DFT results

Ga2NAs in R3m, #160, +0.75% [1-100] uniaxial strain by GGA-PBEsol => density of states within about 0.2 eV of the Fermi level 0.135 states/eV per atom
K5CsS6 in Amm2 by PET-OMAD-S (machine-learned potential) => formation energy -0.97 eV per atom
Y2Se2HI in Pmm2, #25 by r²SCAN => electron effective mass 0.37 electron masses
Na4SnO3 (sodium tin oxide) in Cc, #9, -1.6% isotropic strain within the (100) plane by GLLB-SC => electron effective mass 1.42 electron masses
HfTiO4 (hafnium titanium oxide) in Pmn2_1, #31, +2.25% biaxial strain parallel to (001), zero out-of-plane strain by GGA-PBEsol => mean in-plane stress, positive in tension 5.809 GPa
intermetallic TiTaNbMo3 in Cmm2, #35 by LDA => formation energy -0.10 eV per atom
MgZn4O5 (magnesium zinc oxide) in C2/m, #12, +2.25% [001] uniaxial strain by r²SCAN => theoretical smallest direct gap 2.330 eV; vs measured: Zn0.8Mg0.2O (alloy, Fm-3m): smallest direct gap 4.73 eV (film, abstract says band gap)
WMoN2 (tungsten molybdenum nitride) in Imm2, #44, +0.5% [010] uniaxial strain by GGA-PBEsol => lattice constant a 2.828 Å, lattice constant b 11.44 Å, lattice constant c 4.900 Å, density 12.90 g/cm³, mean distance to the nearest neighbour 2.166 Å, shortest distance from N to its first shell of neighbours 2.162 Å
CuO in P42/mmc, -1.2% uniaxial strain along [001] by LDA => lowest optical phonon at the zone centre (negative if imaginary) 175.8 cm⁻¹
RuCo2PtSi8 (ruthenium cobalt platinum silicide) in P4/mmm, #123 by SevenNet-l3i5 (machine-learned potential) (remark: doubtful: it relaxed to a cell whose proportions differ from the given one's by over 8%) => volume 14.1 Å³ per atom
Pt5S7Se3 in P3m1, #156, P3m1 ordered phase, 20% dissimilar pairs by MACE-MPA-0 (machine-learned potential) (remark: doubtful: it includes the strain energy of another functional's geometry) => formation energy -0.32 eV per atom
La2CdGe (lanthanum cadmium germanide) in Amm2, #38 by GGA-PBE => density of states within about 0.2 eV of the Fermi level 1.129 states/eV per atom, mean Fermi velocity 1.996 10⁵ m/s